Calculated properties

Compound & Symmetry & Method & Remark & Formation energy per atom [eV atom⁻¹] & experiment \\
\hline
Hf$_4$Pt$_4$AlInSb$_2$ & I$\bar{4}$ & PET-OMat-S (machine-learned potential) & - & -0.95 & - \\
NbReSe$_4$ & Pm & r2SCAN+D3(BJ) & - & -0.78 & - \\
CaZn$_2$O$_3$ & Pmmn & PBEsol+D3 & doubtful: it includes the strain energy of another functional's geometry & -1.95 & - \\
Cu$_2$FeSnS$_4$ & I$\bar{4}$2m & PET-OMat-S (machine-learned potential) & not the ground state & -0.34 & formation enthalpy = -417.3 kJ/mol (298.15 K, calorimetry of reaction from binary sulfides) \\
MnCu$_5$Sb & P4/mmm & PBEsol & - & 0.16 & - \\
Ti2Nb2WRu3 & I4mm & PBEsol & - & -0.39 & - \\
Ti$_3$WCoAl$_5$ & P4mm & PBEsol & - & -0.35 & - \\
Sc2FeCo3 & R-3m & MACE-MPA-0 (machine-learned potential) & - & -0.34 & - \\
Sc4S & Cmce & r²SCAN & - & -0.76 & - \\
HgCd$_2$SSe$_2$ & Imm2 & BEEF-vdW & - & -0.44 & - \\
HfTiSi & P4/nmm & PET-MAD-S 1.6 (machine-learned potential) & - & -0.77 & - \\
Ta2ReS3Se3 & Cm & SOGGA & doubtful: it includes the strain energy of another functional's geometry & -0.86 & - \\
Ag$_4$CuCl$_5$ & R3m & HSE06 & - & -0.60 & - \\
ordered Hg$_{0.4}$Mg$_{0.6}$Te & R3m & PET-MAD-S 1.6 (machine-learned potential) & - & -0.73 & - \\
Hf$_3$TiBi$_2$As$_2$ & P$\bar{6}$m2 & PBEsol & - & -0.67 & - \\
FeNi4 & I4/m & BEEF-vdW & doubtful: it includes the strain energy of another functional's geometry & -0.02 & - \\